Formula, Space group, Case, Method, Remark, Result, expt.
ZnPd, "C2/m, #12", -, PBEsol, -, volume 13.9 Å^3/atom, ZnPd (P4/mmm): volume 14.06 Å³/atom (diffraction)
Al2Ca2Se5, "P-3m1, #164", biaxially strained by +1% in the (0001) plane, rVV10, -, min. optical phonon freq. at Γ (imag. as negative) 38.07 1/cm, -
antiperovskite CuMn3N, -, -, PBEsol, not the ground state, magnetic moment per atom 0.96 μB/atom, -
ThCa2S4, "Cmmm, #65", -4.5% [001] uniaxial strain, PET-MAD-S 1.6 (machine-learned potential), -, energy difference ΔE with respect to the unstrained lattice 19.05 meV per atom; longitudinal stress in uniaxial tension (+) or compression (−) -5.005 GPa, -
Cu2Sb-type AlMnGe, "P4/nmm, #129", biaxially strained by -1% in the (110) plane, rev-vdW-DF2, -, volume 14.6 Å^3/atom, unstrained AlMnGe (P4/nmm): volume 15.15 Å³/atom (diffraction)
Al3PtTa2, "R-3m, #166", -, PBEsol, -, resistivity–mean free path product in the basal plane 16.53 10⁻¹⁶ Ω m²; ρ × λ parallel to the c axis 14.44 10⁻¹⁶ Ω m²; ν_H 0.237; v_L (polycrystal) 5.547 km s⁻¹; S-wave velocity of the polycrystalline material 3.258 km s⁻¹; θ_D from the mean sound velocity 433.1 K, -
Ba2MgInZn2Ga4, C222, -0.5% biaxial strain in the (001) plane, PBEsol, doubtful, electronic density of states near the Fermi level (within about 0.2 eV) 0.419 states/eV per atom, -
AgAuSc, "I4mm, #107", -, HSE06, -, volume 18.5 Å^3/atom, -
WTaSe3Te, "P3m1, #156", -, HSE06+D3(BJ), -, computed energy band gap 0.00 eV, -
CuHfSc2, "P4/mmm, #123", +1% [001] uniaxial strain, r²SCAN, -, volume 20.2 Å^3/atom, -
Ba3B2Hf3O12, "P-62m, #189", -, r2SCAN+D3(BJ)-ATM, -, volume 14.2 Å^3/atom, -
ordered LiMg0.5Cd0.5, "Fm-3m, #225", -, PET-OMAD-S (machine-learned potential), -, enthalpy of formation -0.18 eV per atom, -
AuAgI2, "P63/mmc, #194", -, rMGGAC, -, computed smallest direct gap 2.139 eV, -
CsRbY2O4, P-6m2, -, PBEsol, -, total (electronic + ionic) dielectric constant 15.9, -
Y2MgS3, "P-3m1, #164", -, PBEsol, -, bulk modulus K 90 GPa, -
BaCoSiO6, P312, -, LAK, not the ground state; doubtful: it includes the strain energy of another functional's geometry, enthalpy of formation -1.99 eV per atom, -
LaLuCo2Si2, Imma, -, TM, -, electronic density of states near the Fermi level (within about 0.4 eV) 0.541 states/eV per atom, -
HfPdNi2Ge2, P4mm, "+3% biaxial strain in the (001) plane, other dimensions held", r²SCAN, -, electronic density of states near the Fermi level (within about 0.2 eV) 0.950 states/eV per atom; unscreened plasma energy averaged over polarisation directions 3.595 eV; unscreened plasma energy in the basal plane 3.961 eV; mean ρ_0 × λ over crystal directions 11.81 10⁻¹⁶ Ω m²; resistivity–mean free path product in the basal plane 10.09 10⁻¹⁶ Ω m²; ρ × λ parallel to the c axis 17.95 10⁻¹⁶ Ω m², -
ZrY2N3, "P-3m1, #164", -, MS-B86bl, -, volume 13.7 Å^3/atom, -
NbTiSb, "I4mm, #107", -, HSE06, -, volume 18.3 Å^3/atom, -
CuAuLaCa, "Amm2, #38", -, HSE06, -, enthalpy of formation -0.47 eV per atom, -
Ca3PbS4, P4/mmm, at 8 GPa, PBEsol, without LO-TO splitting, highest phonon wavenumber at q = 0 (without LO–TO splitting) 302 1/cm, -
In2NiLaSi, "Imm2, #44", at the lattice parameters of LaPdIn2Si, PBEsol+DMFT, -, largest screened d-shell local moment in the paramagnetic phase 0.039 Bohr magnetons; instantaneous d-shell moment (maximum over sites) 0.975 Bohr magnetons; mass enhancement m*/m 1.140, -
Ga2B4As3Sb3, "P3m1, #156", -, ωB97X, -, computed energy band gap 5.43 eV, -
Ga6P5Sb, P3m1, -, HSE06, -, computed smallest direct gap 0.281 eV, -
InCa3O, "Pm-3m, #221", P = 2 GPa, r²SCAN, -, computed energy band gap 0.00 eV, -
Ga3Al2N4P, R3m, +1% biaxial strain in the (10-10) plane, LDA, -, computed energy band gap 0.00 eV, -
GaAl2InBAs5, "Cm, #8", -, r2SCAN+SOC, -, "hole conductivity effective mass (directional harmonic mean) 0.182 m0; E_mix (ref. InAl2B2As5 and InAl2Ga2As5, both Imm2) 16.22 meV per atom", -
ordered Zr0.75Ti0.25S2, "R-3m, #166", P = 8 GPa, r2SCAN+D3(BJ), -, unit-cell parameter a 7.030 Å; lattice parameter c 16.36 Å; calculated density 4.113 g cm⁻³; avg. NN distance r_NN 2.451 Å; min. Zr–1NN distance 2.504 Å; longest Zr–neighbour distance in the first coordination sphere 2.517 Å, -
Bi4Mg5Ca, "P-3m1, #164", -, PBEsol, -, C44 17.20 GPa; ν_H 0.299; v_L (polycrystal) 3.303 km s⁻¹; S-wave velocity of the polycrystalline material 1.770 km s⁻¹; θ_D from the mean sound velocity 192.7 K, -
AlCuNiTi, "F-43m, #216", biaxially strained by +0.5% in the (001) plane, HSE12s, -, electronic density of states near the Fermi level (within about 0.2 eV) 0.346 states/eV per atom; mean magnitude of the group velocity on the Fermi surface 4.498 10⁵ m/s; energy difference ΔE with respect to the unstrained lattice 0.304 meV per atom; mean in-plane stress σ_∥ (positive = tensile) 0.810 GPa, -
In2TlKCl4, "P2/m, #10", -, GW (G₀W₀@HSE06), -, computed energy band gap 3.53 eV, -